DFT results

trigonal Cu$_{2}$MgSi$_{2}$Sr (P-3m1, no. 164), constrained to the SrMgPt$_{2}$Si$_{2}$ lattice | r2SCAN meta-GGA | computed band gap 0.00 eV
K5AuO2Se (P4/mmm) | DFT-LDA | computed band gap 1.42 eV
tetragonal tin dioxide (I-4, no. 82) | r2SCAN meta-GGA | computed band gap 3.01 eV [experiment: SnO2 (rutile, P42/mnm): band gap = 3.7 eV (0 K)]
rhombohedral strontium nitride (R-3c, no. 167) | LDA (VWN) | computed band gap 0.19 eV
zircon-type scandium vanadate | r2SCAN0 | computed band gap 5.29 eV [experiment: optical gap = 3.49 eV (77 K, lowest band of the luminescence excitation spectrum)]
triclinic Nb$_{3}$O$_{10}$V (P1, no. 1) | HSE03 | computed band gap 3.67 eV
ZrTe (P-6m2), +0.8% biaxial strain in the (10-10) plane | DFT (PBEsol) | computed band gap 0.00 eV
tetragonal Ag$_{3}$K$_{4}$NaO$_{4}$ (I-42m, no. 121) | DFT (PBEsol) | computed band gap 0.30 eV
cubic nickel orthosilicate (Fd-3m, no. 227), under biaxial strain of +3% in the (111) plane | HSE06 hybrid DFT | computed band gap 4.33 eV
tetragonal Al$_{6}$Co$_{3}$NiTi$_{2}$ (I4mm, no. 107), at p = 1.5 GPa | DFT (PBEsol) | computed band gap 0.00 eV
Al4N3P (Pm), +1.5% biaxial strain in the (001) plane | HSE06 hybrid DFT | computed band gap 1.48 eV
orthorhombic In$_{2}$S$_{2}$Se$_{2}$Sr (Cccm, no. 66) | HSE12 | computed band gap 3.20 eV